* TiPt2Al [Fm-3m]: r2SCAN (remark: without LO-TO splitting) highest optical phonon frequency at Γ 272 cm⁻¹
* LaNiO2 [P4/mmm]: r2SCAN (remark: doubtful; without LO-TO splitting) highest optical phonon frequency at Γ 546 cm⁻¹
* AgCuBi [I4mm]: PET-OMAD-S (machine-learned potential) (remark: without LO-TO splitting) highest optical phonon frequency at Γ 145 cm⁻¹
* WSnS2Se2 [P-3m1]: rVV10 (remark: without LO-TO splitting) highest optical phonon frequency at Γ 344 cm⁻¹
* kesterite Cu2ZnSnS4, +2.4% (001) biaxial strain: PET-OMAD-S (machine-learned potential) (remark: without LO-TO splitting) highest optical phonon frequency at Γ 324 cm⁻¹; vs experiment: unstrained Cu2ZnSnS4 (I-4): highest zone-centre phonon 352 cm⁻¹ (single crystal, polarised Raman scattering)
* In3Ga5P2As6 [R3m], +3.6% shear strain between [1-100] and [0001]: PBEsol (remark: without LO-TO splitting) highest optical phonon frequency at Γ 348 cm⁻¹
* hexagonal Pd2Ge [P-62m], +3% biaxial strain in the (0001) plane, other dimensions held: PBEsol (remark: without LO-TO splitting) highest optical phonon frequency at Γ 205 cm⁻¹
* Mg4CuSi [I422]: PBEsol (remark: without LO-TO splitting) highest optical phonon frequency at Γ 301 cm⁻¹